Simulation summary

PET-OMat-S+D3(BJ) (machine-learned potential) predicts that tetragonal SiS2 (I-42d) has a volume of 21.3 Å³ per atom. In experiments on it, the volume is 21.34 Å³/atom (diffraction).
DFT (PBEsol) gives ThPb(11-20) (R-3m, No. 166) (d_slab = 8.7 Å) a work function of 3.27 eV.
MACE-MPA-0 (machine-learned potential) gives RhTaO₄ (I4₁md, No. 109) a formation energy of -2.10 eV per atom.
MACE-MPA-0 (machine-learned potential) gives a 2D slab of Sn₃SeS₅ a formation energy of -0.38 eV per atom.
HSE06@PBE predicts that ordered MgSn₀.₅Si₀.₅N₂ (I-4, No. 82) has a calculated widest gap near the Fermi level of 3.546 eV and a calculated gap between filled and empty levels of 3.546 eV.
DFT (PBEsol) predicts that Fe incorporated on the Ti sublattice in CaCu₃Ti₄O₁₂ (Im-3, No. 204) (with 12.5% iron) (remark: doubtful: the moment doesn't fit the electron count, so bands are partly filled on this k-mesh) has a net spin moment of the cell of 2.407 μB and a largest spin moment on one atom of 1.738 μB.
r2SCAN+D4 gives a 2D slab of InSe an electron effective mass of 0.20 electron masses.
DFT-LDA predicts that a 2D slab of SnSTe (Pm, No. 6) (1 ML) (remark: doubtful: it includes the strain energy of another functional's geometry) has a formation energy of -0.20 eV per atom.
DFT (PBEsol) gives S incorporated on the N sublattice (next to 6 Hf) in Hf₃NbN₄ (Pm-3m, No. 221) (substituted fraction x = 1/16) a density of states within about 0.4 eV of the Fermi level of 0.383 states/eV per atom.
r2SCAN meta-GGA predicts that TiNbW₂Al₁₂ (I4/mmm, No. 139) has a formation energy of -0.32 eV per atom.
optB88-vdW predicts that Ta incorporated on the Th sublattice in ThCr₂Si₂ (I4/mmm, No. 139) (substituted fraction x = 1/5) (remark: doubtful: it includes the strain energy of another functional's geometry) has a substitution energy of 2.90 eV.
HSE06 hybrid DFT predicts that BaZrO₃ (I4/mcm, No. 140) has a calculated widest gap near the Fermi level of 4.684 eV and a calculated gap between filled and empty levels of 4.684 eV. Experimentally, BaZrO3 (cubic perovskite, Pm-3m) has a band gap of 4.74 eV (UV-visible transmittance).
MACE-MPA-0 (machine-learned potential) gives ordered LiSn₀.₅Ge₀.₅NO (Pc, No. 7) a volume of 12.5 Å³ per atom.
DFT (PBE) predicts that the (010) facet of alumotantite (AlTaO₄) (d_slab = 11.3 Å) has a calculated smallest direct gap of 3.454 eV.
MACE-MPA-0 (machine-learned potential) predicts that the (101) surface of Gd2BiO2 (I4/mmm) (3.7 Å film) has a surface energy of 0.83 J/m².
DFT-LDA predicts that a neutral Sb antisite on the Ga site (site 3 of 3) in ordered Ga₀.₆Al₀.₄As₀.₂Sb₀.₈ (Cm, No. 8) (cell size N_atoms = 30) has a density of states within about 0.4 eV of the Fermi level of 0.165 states/eV per atom.
PBE0@PBE gives a 2D slab of ZnSnS₂ (R3m, No. 160) (layer count 4) a calculated band gap of 2.14 eV.
DFT-LDA gives the (001) surface of Zr (Fm-3m) (9.1 Å film) (remark: doubtful: it includes the strain energy of another functional's geometry) a surface energy of 1.63 J/m². Measurements on Zr (α (hcp), P63/mmc) find a mean surface energy of 1.9 J/m².
r2SCAN meta-GGA gives Sc₂O₃ (Pbcn, No. 60) a calculated band gap of 4.13 eV. Measurements on Sc2O3 (Ia-3) find a band gap of 5.9 eV (single crystal).
r2SCAN meta-GGA gives Co incorporated on the Ca sublattice (4-fold site) in orthorhombic Ca₂Si (substituted fraction x = 1/16) (remark: doubtful: it includes the strain energy of another functional's geometry) a substitution energy of 2.21 eV.
DFT (PBEsol) predicts that WRuO₄(100) (Cmmm, No. 65) (d_slab = 6.8 Å) has a mean distance to the nearest neighbour of 1.897 Å, a distance between the film's outermost nuclei of 6.698 Å and a shortest distance between two atoms of 1.795 Å.
DFT (PBE) gives YGa₂ (P6/mmm, No. 191) a density of states within about 0.2 eV of the Fermi level of 0.418 states/eV per atom and a mean Fermi velocity of 6.359 10⁵ m/s.
MACE-MPA-0 (machine-learned potential) gives a neutral Nb antisite on the Zr site (site 2 of 2) in Zr₃NbC₄ (R-3m, No. 166) (32-atom supercell, elemental reference states) a formation energy of 0.56 eV.
DFT (PBE) predicts that ordered Si₀.₈₇₅Ge₀.₁₂₅ (P-43m, No. 215) (remark: doubtful: it includes the strain energy of another functional's geometry) has an energy of mixing from Si and Ge in the Fd-3m structure of 7.042 meV/atom.
rev-vdW-DF2 predicts that CrOCl (Pmmn, No. 59) has a calculated band gap of 0.59 eV. Measurements on CrOCl (Pmmn) find a band gap of 3.2 eV.
DFT (PBE) predicts that the (010) surface of Cd5SeTe4 (R3m) (4.5 Å film) has an electron affinity of 3.04 eV.
r2SCAN meta-GGA gives the (001) facet of niningerite (MgS) (d_slab = 12.9 Å) a calculated band gap of 3.41 eV.
r2SCAN meta-GGA gives the (0001) surface of β-Si3N4 (P63/m) (4.4 Å film) (remark: doubtful: it includes the strain energy of another functional's geometry) a surface energy of 3.18 J/m². Measurements on Si3N4 (phase not stated) find a mean surface energy of 1.8 J/m² (powder, clean, not oxidised).
r2SCAN meta-GGA gives rutile-type ZrO₂(100) (d_slab = 4.9 Å) an ionization energy of 7.92 eV.
r2SCAN meta-GGA predicts that NbSiAs(100) (P4/nmm, No. 129) (d_slab = 5.2 Å) (remark: doubtful: it includes the strain energy of another functional's geometry) has a surface energy of 2.07 J/m².
DFT-LDA gives a 2D slab of ordered InSe₀.₅S₀.₅ (R3m, No. 160) (layer count 3) (remark: doubtful) an ionization energy of 6.12 eV.
DFT-LDA gives CoPdSi₂(001) (P2₁, No. 4) (d_slab = 9.2 Å) a density of states at the Fermi level of 0.612 states/eV per atom.